Calculated properties

With hybrid DFT (HSE06), we obtain for a gold atom occupying a magnesium lattice site in magnesium acetylide (P4_2/mnm, tetragonal) (12.5% Au substitution) (remark: doubtful) a calculated widest gap in the density of states around E_F of 0.983 eV. Calculations on a neutral phosphorus-on-arsenic antisite (site 2 of 3) in GaAl5P3As3 (Pm, monoclinic) (simulation box of 24 atoms) with mBEEF yield a calculated widest gap in the density of states around E_F of 2.026 eV and a calculated HOMO-LUMO gap of 2.026 eV. Calculations on ordered Mg0.2Zn0.8Te (I-4m2, tetragonal) with hybrid DFT (HSE06) yield a calculated widest gap in the density of states around E_F of 2.322 eV and a calculated HOMO-LUMO gap of 2.322 eV. As measured, undoped CaSnO3 (R-3) has a band gap of 4.4 eV (powder, optical absorption). Calculations on an iron atom occupying a tin lattice site in ilmenite-type calcium stannate (1 out of 8) with r2SCAN+rVV10 yield a calculated widest gap in the density of states around E_F of 1.362 eV and a calculated HOMO-LUMO gap of 0.000 eV. With DD-PBE0, we obtain for an antimony atom occupying a sulfur lattice site in Al2SSe2 (I4_1md, tetragonal) (1 out of 6) (remark: doubtful) a calculated widest gap in the density of states around E_F of 2.081 eV. With DFT-PBEsol, we obtain for Cd3STe2 (Imm2) a calculated widest gap in the density of states around E_F of 0.487 eV and a calculated HOMO-LUMO gap of 0.487 eV. In the lab, Ca3SiO (Imma) shows a band gap of 0.87 eV (powder, diffuse reflectance). With CAM-B3LYP, we obtain for Ca3SiO (Imma, orthorhombic) a calculated widest gap in the density of states around E_F of 2.929 eV and a calculated HOMO-LUMO gap of 2.929 eV. Calculations on a sulfur atom occupying an oxygen lattice site in KPtO6I (P312, trigonal) (1 out of 18) with hybrid DFT (HSE06) yield a calculated widest gap in the density of states around E_F of 3.094 eV and a calculated HOMO-LUMO gap of 3.094 eV. Calculations on a neutral S interstitial in SrAg2SnS3Se (P1) (32-atom cell) with hybrid DFT (HSE06) yield a calculated widest gap in the density of states around E_F of 1.248 eV and a calculated HOMO-LUMO gap of 1.248 eV. When undoped AgInTe2 (chalcopyrite, I-42d) is measured, the band gap is 0.95 eV. With DFT-PBEsol, we obtain for Sb substituting for Ag in AgInTe2 (I-42d) (1 in 8) a calculated widest gap in the density of states around E_F of 0.268 eV and a calculated HOMO-LUMO gap of 0.000 eV. With hybrid DFT (HSE06), we obtain for a germanium atom occupying a phosphorus lattice site (site 3 of 3) in Ga4Al3P7 (R3, rhombohedral) (1 out of 21) a calculated widest gap in the density of states around E_F of 1.984 eV and a calculated HOMO-LUMO gap of 0.000 eV. Calculations on a neutral mercury-on-magnesium antisite in ordered Mg0.25Hg0.25Zn0.5Te (P3m1, trigonal) (simulation box of 32 atoms) with TASK yield a calculated widest gap in the density of states around E_F of 1.286 eV and a calculated HOMO-LUMO gap of 1.286 eV. With HISS, we obtain for a neutral sulfur self-interstitial in ordered In0.5Ga0.5S0.25Se0.75 (P3m1, trigonal) (simulation box of 48 atoms) a calculated widest gap in the density of states around E_F of 1.924 eV and a calculated HOMO-LUMO gap of 1.924 eV. With PBE0, we obtain for a tungsten atom occupying a molybdenum lattice site in molybdenum dinitride (P-6m2, hexagonal) (1 out of 12) a calculated widest gap in the density of states around E_F of 1.782 eV and a calculated HOMO-LUMO gap of 1.782 eV. Calculations on a neutral O vacancy (next to 2 Hf and 1 Sn) in SrSnHf2O6 (R3) (30-atom cell) with hybrid DFT (HSE06) yield a calculated widest gap in the density of states around E_F of 1.819 eV and a calculated HOMO-LUMO gap of 1.819 eV. Calculations on a hafnium atom occupying a zirconium lattice site (site 2 of 2) in Sr2Zr3O8 (C2/m, monoclinic) (1 out of 6) with SCAN0 yield a calculated widest gap in the density of states around E_F of 6.631 eV and a calculated HOMO-LUMO gap of 6.631 eV. Measurements on undoped Na0.5Bi0.5TiO3 (alloy, R3c) find an optical gap of 3.03 eV (ceramic, UV-visible). Calculations on a neutral oxygen self-interstitial in bismuth sodium titanate (P4mm, tetragonal) (simulation box of 30 atoms) with hybrid DFT (HSE06) yield a calculated widest gap in the density of states around E_F of 3.679 eV and a calculated HOMO-LUMO gap of 3.679 eV. Calculations on double perovskite strontium aluminum tantalate with vdW-DF3-opt2 yield a calculated widest gap in the density of states around E_F of 3.647 eV and a calculated HOMO-LUMO gap of 3.647 eV. With HSE06+D3(BJ), we obtain for a selenium atom occupying a sulfur lattice site in ordered ReS0.5Te1.5 (P-1, triclinic) (1 out of 6) a calculated widest gap in the density of states around E_F of 0.499 eV and a calculated HOMO-LUMO gap of 0.499 eV. Measurements on undoped CuAlS2 (chalcopyrite, I-42d) find a band gap of 3.49 eV (direct). With hybrid DFT (HSE06), we obtain for a germanium atom occupying a sulfur lattice site in chalcopyrite copper aluminum disulfide (1 out of 16) a calculated widest gap in the density of states around E_F of 1.453 eV, a calculated HOMO-LUMO gap of 0.000 eV, a net spin magnetic moment per cell of 0.000 Bohr magnetons and a largest local spin magnetic moment μ_spin of 0.000 Bohr magnetons. Calculations on a titanium atom occupying an aluminum lattice site in magnesium aluminate spinel (Fd-3m, cubic) (1 out of 16) with LC-ωPBE (remark: doubtful) yield a calculated widest gap in the density of states around E_F of 9.052 eV. With PBE0, we obtain for In2Ga5P2As5 (Imm2, orthorhombic) a calculated widest gap in the density of states around E_F of 1.799 eV and a calculated HOMO-LUMO gap of 1.799 eV. With hybrid DFT (HSE06), we obtain for a germanium atom occupying a phosphorus lattice site (4-fold site) in Ca2AgZn2P3 (P6_3/mmc, hexagonal) (1 out of 18) a calculated widest gap in the density of states around E_F of 0.272 eV and a calculated HOMO-LUMO gap of 0.000 eV. With hybrid DFT (HSE06), we obtain for a neutral phosphorus-site vacancy in KNa2PO3S (Cm, monoclinic) (simulation box of 32 atoms) a calculated widest gap in the density of states around E_F of 3.740 eV, a calculated HOMO-LUMO gap of 0.697 eV, a net spin magnetic moment per cell of 1 Bohr magnetons and a largest local spin magnetic moment μ_spin of 0.029 Bohr magnetons. Calculations on a hydrogen atom occupying an oxygen lattice site (site 3 of 4) in mullite-type Bi2Al4O9 (1 out of 18) with MS0 yield a calculated widest gap in the density of states around E_F of 2.795 eV and a calculated HOMO-LUMO gap of 0.000 eV. With r2SCAN+rVV10, we obtain for a lead atom occupying a selenium lattice site (site 2 of 2) in selenium dioxide (Pmc2_1, orthorhombic) (12.5% Pb substitution) a calculated widest gap in the density of states around E_F of 1.437 eV and a calculated HOMO-LUMO gap of 1.437 eV. Calculations on an antimony atom occupying a bismuth lattice site (3-fold site) in LuBiO3 (Cc, monoclinic) (1 out of 8) with hybrid DFT (HSE06) yield a calculated widest gap in the density of states around E_F of 3.890 eV and a calculated HOMO-LUMO gap of 3.890 eV. Calculations on K substituting for Sr in SrBi2O4 (C2/m) (1 in 4) with rVV10 yield a calculated widest gap in the density of states around E_F of 2.231 eV and a calculated HOMO-LUMO gap of 0.000 eV. Calculations on InGa6P2As5 (Imm2, orthorhombic) with AM05 yield a calculated widest gap in the density of states around E_F of 0.628 eV and a calculated HOMO-LUMO gap of 0.628 eV. Calculations on a neutral selenium-on-silver antisite in SrScAgSSe2 (Cmcm, orthorhombic) (simulation box of 36 atoms) with hybrid DFT (HSE06) yield a calculated widest gap in the density of states around E_F of 0.985 eV, a calculated HOMO-LUMO gap of 0.559 eV, a net spin magnetic moment per cell of 1 Bohr magnetons and a largest local spin magnetic moment μ_spin of 0.211 Bohr magnetons. With DD-r2SCANH, we obtain for a neutral tellurium-site vacancy in ordered CdSe0.75Te0.25 (P-4m2, tetragonal) (simulation box of 32 atoms) (remark: doubtful) a calculated widest gap in the density of states around E_F of 1.825 eV and a calculated HOMO-LUMO gap of 1.825 eV. With DFT-PBEsol, we obtain for a chlorine atom occupying a boron lattice site (5-fold site) in magnesium tetraboride (Pnma, orthorhombic) (1 out of 32) a calculated widest gap in the density of states around E_F of 0.602 eV and a calculated HOMO-LUMO gap of 0.602 eV.